Simulation summary

1. monoclinic NiCu₃Sb₃As₅ (space group No. 6): AM05 theoretical band gap 0.00 eV
2. monoclinic Al₃GaN₄ (space group No. 8), P3m1 atomic arrangement: DFT-r2SCAN density ρ 4.029 g/cm^3, ⟨d_NN⟩ 1.899 Å
3. orthorhombic Zn₅CdO₆ (space group No. 25), (001) in-plane biaxial strain of +0.8%: DFT-PBEsol hole effective mass (harmonic mean over directions) 0.270 m_0
4. Ir2CoAl3 (space group C2/m), +1.2% uniaxial strain along [010]: DFT-PBEsol theoretical band gap 0.00 eV
5. tetragonal Ti₂SrBaSe₆ (space group No. 123), under 4 GPa: DFT-PBE (remark: doubtful) density of electronic states g(E) within roughly 0.2 eV on either side of the Fermi level 0.312 states/eV per atom
6. tetragonal VHf₃CN₃ (space group No. 107): DFT (LDA) (remark: doubtful) density of electronic states g(E) within roughly 0.2 eV on either side of the Fermi level 0.445 states/eV per atom
7. Ba3TaTi2O9 (space group Cmmm), -0.5% uniaxial strain along [001]: DFT-PBEsol strain energy 0.295 meV atom⁻¹, stress along the uniaxial loading direction (positive for tension) -1.459 GPa
8. hexagonal Al₂CuCo (space group No. 187): EAM (force field) (remark: doubtful: it relaxed to a cell whose proportions differ from the given one's by over 8%; without LO-TO splitting) top zone-centre optical mode 303 cm⁻¹
9. tetragonal Hf₂SnBaO₆ (space group No. 123): DFT-r2SCAN theoretical smallest direct gap 3.550 eV
10. orthorhombic TaSi₂C₃ (space group No. 44), (001) in-plane biaxial strain of +1%: rev-vdW-DF2 maximum first-shell bond length around carbon 1.819 Å, strain component in the direction normal to (001) -0.578 %
11. monoclinic Co₄Fe (space group No. 12), +3% [100] uniaxial strain: SCAN density of electronic states g(E) within roughly 0.2 eV on either side of the Fermi level 0.628 states/eV per atom, spin polarization ratio near the Fermi energy -59.18 %, maximum atom-resolved spin moment 2.785 Bohr magnetons
12. rock salt titanium nitride (space group No. 225), -1.2% [111] uniaxial strain: SevenNet-0 (machine-learned potential) average volume per atom 9.6 Å³/atom [experimental value: unstrained TiN (Fm-3m): volume = 9.51 Å³/atom (diffraction)]
13. cubic perovskite lead metastannate (space group No. 221): RPBE (remark: doubtful) hole effective mass (harmonic mean over directions) 1.476 m_0
14. PbSnNF, sheet, +1.2% biaxial strain in its plane: DFT-PBEsol (remark: doubtful: the gap is so narrow that the bands may be crossed or inverted) theoretical band gap 0.11 eV
15. 4H-silicon carbide, +1.6% biaxial (112̄0) strain at constant perpendicular cell length: DFT-PBEsol hole effective mass (harmonic mean over directions) 0.664 m_0, strain energy 8.469 meV atom⁻¹, ⟨σ_∥⟩ (tension positive) 8.738 GPa [experimental value: unstrained SiC (4H, P63mc): hole mass = 1 m_e (density-of-states)]
16. GeBrI, sheet, isotropic in-plane strain of +1.5%: DFT-PBE (remark: doubtful) conduction band minimum below the vacuum level 4.15 eV
17. spinel zinc aluminum selenide: DFT-PBE (remark: without LO-TO splitting) top zone-centre optical mode 370 cm⁻¹
18. monoclinic Bi₂Sn₂Ni₃ (space group No. 12): DFT (LDA) average volume per atom 18.4 Å³/atom
19. orthorhombic BiSr (space group No. 63): DFT-PBE average volume per atom 37.8 Å³/atom
20. L10 FePt (space group P4/mmm), +1% biaxial strain in the (001) plane: PW91 density of electronic states g(E) within roughly 0.2 eV on either side of the Fermi level 0.632 states/eV per atom, mean Fermi speed 5.207 10⁵ m/s, spin polarization ratio near the Fermi energy -32.98 %, maximum atom-resolved spin moment 2.877 Bohr magnetons [experimental value: FePt (P4/mmm): ordered moment = 2.8 μB (for Fe, by neutron diffraction, on a bulk sample)]
21. Y2GeO5 (space group C2/c): DFT-PBE average volume per atom 14.6 Å³/atom [experimental value: volume = 14.09 Å³/atom (300 K, diffraction)]
22. tetragonal Li₆O₂ClBr (space group No. 123), (001) in-plane biaxial strain of -2%: DFT (LDA) average volume per atom 10.9 Å³/atom
23. cubic Ge₂SnZrO₆ (space group No. 225): r2SCAN+rVV10 (remark: doubtful) hole effective mass (harmonic mean over directions) 1.527 m_0
24. monoclinic SiGe₅N₈ (space group No. 6), +1.6% biaxial (001) strain at constant perpendicular cell length: DFT-r2SCAN (remark: doubtful) hole effective mass (harmonic mean over directions) 1.671 m_0